Computed values

DFT-PBE run on otavite (CdCO3), (10-10) biaxial strain, ε = -2.4% (remark: without LO-TO splitting) finished: highest Γ-point phonon frequency = 1370 1/cm; vs lab value: unstrained CdCO3 (R-3c): highest zone-centre phonon = 1393 cm⁻¹ (powder, Raman at ambient conditions)
non-SCC DFTB+LJ (tight binding) run on BN, 2D sheet, +1.2% uniaxial strain along the shortest lattice vector (remark: without LO-TO splitting) finished: highest Γ-point phonon frequency = 1406 1/cm
DFT-PBEsol run on CaPd5 [P6/mmm], +0.8% biaxial strain in the (0001) plane (remark: without LO-TO splitting) finished: highest Γ-point phonon frequency = 271 1/cm
PET-OMat-S (machine-learned potential) run on MnRuCo2Ni4 [Pmm2, orthorhombic] (remark: without LO-TO splitting) finished: highest Γ-point phonon frequency = 269 1/cm
rev-vdW-DF2 run on MgPbO2 [P4mm, tetragonal] (remark: without LO-TO splitting) finished: highest Γ-point phonon frequency = 554 1/cm
optB88-vdW run on Pb3S2Se [Immm, orthorhombic], uniaxially strained by +1.5% along [100], zero transverse strain (remark: without LO-TO splitting) finished: highest Γ-point phonon frequency = 185 1/cm
PET-OMAD-S+D3(BJ) (machine-learned potential) run on YGaAl2N4 [P-42m, tetragonal] (remark: without LO-TO splitting) finished: highest Γ-point phonon frequency = 697 1/cm
PET-OMat-S (machine-learned potential) run on Sn2GeSeTe2 [P-3m1] (remark: without LO-TO splitting) finished: highest Γ-point phonon frequency = 149 1/cm
MACE-MPA-0 (machine-learned potential) run on ordered Ge0.375Si0.625 [Cmm2, orthorhombic], +0.8% [010] uniaxial strain (remark: without LO-TO splitting) finished: highest Γ-point phonon frequency = 406 1/cm
DFT-PBE run on Na2FeO4 [Cmcm, orthorhombic], -2.4% biaxial strain parallel to (001), zero out-of-plane strain (remark: without LO-TO splitting) finished: highest Γ-point phonon frequency = 889 1/cm
GFN1-xTB (tight binding) run on ordered Ge0.75Si0.25 [P-4m2, tetragonal] (remark: without LO-TO splitting) finished: highest Γ-point phonon frequency = 319 1/cm
DFT-PBE run on AuIn5S8 [F-43m, cubic] (remark: without LO-TO splitting) finished: highest Γ-point phonon frequency = 342 1/cm
DFT (LDA) run on Au3AgIn [P3m1, trigonal] (remark: without LO-TO splitting) finished: highest Γ-point phonon frequency = 184 1/cm
MACE-MPA-0 (machine-learned potential) run on SrPbNb2O6 [P4/mmm] (remark: without LO-TO splitting) finished: highest Γ-point phonon frequency = 535 1/cm
PBE+D3(BJ) run on ordered W0.5Mo0.5S2 [Pm, monoclinic], (001) biaxial strain, ε = +1% (remark: without LO-TO splitting) finished: highest Γ-point phonon frequency = 447 1/cm
PET-OMAD-S (machine-learned potential) run on ordered In0.5Al0.5As0.5Sb0.5 [R3m, rhombohedral], uniaxially strained by -1.5% along [0001], zero transverse strain (remark: without LO-TO splitting) finished: highest Γ-point phonon frequency = 349 1/cm
PET-OMAD-S+D3(BJ) (machine-learned potential) run on ordered In0.75Ga0.25Se0.75S0.25 [P3m1, trigonal] (remark: without LO-TO splitting) finished: highest Γ-point phonon frequency = 282 1/cm
PET-MAD-S 1.6 (machine-learned potential) run on ordered LiBeAs0.5Sb0.5 [P-6m2, hexagonal] (remark: without LO-TO splitting) finished: highest Γ-point phonon frequency = 634 1/cm
DFT-r2SCAN run on Sr3Si2P4 [C2/c, monoclinic], with the lattice vectors of Sr3Si2As4 (remark: without LO-TO splitting) finished: highest Γ-point phonon frequency = 474 1/cm
DFT-PBEsol run on W3Re [P2/m] (remark: without LO-TO splitting) finished: highest Γ-point phonon frequency = 217 1/cm
SevenNet-l3i5 (machine-learned potential) run on LiAgCl2 [R-3m, rhombohedral], +1.6% [1-100] uniaxial strain (remark: without LO-TO splitting) finished: highest Γ-point phonon frequency = 251 1/cm
PET-OMAD-S (machine-learned potential) run on ordered Ta0.5Nb0.5WS4 [Pm, monoclinic] (remark: without LO-TO splitting) finished: highest Γ-point phonon frequency = 459 1/cm
DFT-PBE run on ordered InSb0.25As0.75 [P-43m, cubic], (001) biaxial strain, ε = +3% (remark: without LO-TO splitting) finished: highest Γ-point phonon frequency = 184 1/cm
DFT-PBE run on CaCd2As2 [P-3m1, trigonal], (0001) biaxial strain, ε = -0.5% (remark: without LO-TO splitting) finished: highest Γ-point phonon frequency = 180 1/cm